Simulation summary

CsPbI₂Br (Pnma) by LAK → energy of formation -1.30 eV/atom
8H hexagonal perovskite LiBa₄Ta₃O₁₂ by r2SCAN+D3 (remark: of the electrons alone, at long wavelengths) → refractive index 2.08, birefringence 0.0618
manganese boride (Mn₃B₄) (Immm) by BEEF-vdW → lattice constant a 2.952 Å, lattice constant b 3.000 Å, lattice constant c 12.701 Å; vs observed: a = 2.96, b = 3.032, c = 12.86 Å (diffraction, on the paper's own axes)
CsCl-type YMg by r2SCAN → lattice constant a 3.813 Å; vs observed: a = 3.8 Å (cubic, phase in as-cast multiphase Mg-Ca-Mn-Zr-Y alloy, XRD)
cubic BaF2 (Fm-3m) by LDA → calculated band gap 6.76 eV; vs observed: band gap 10.59 eV
La3LuSe6 (Pnnm) by HSE06 → calculated least direct gap 1.06 eV; vs observed: band gap 1.26 eV (powder, diffuse reflectance)
C15 LuFe2 (Fd-3m) by RPBE → lattice constant a 7.241 Å; vs observed: a = 7.217 Å (MgCu2 type)
Mn₇SiO₁₂ (I4₁/acd) by r2SCANh → elastic constant C33 330 GPa, elastic constant C44 81.7 GPa, elastic constant C66 56.0 GPa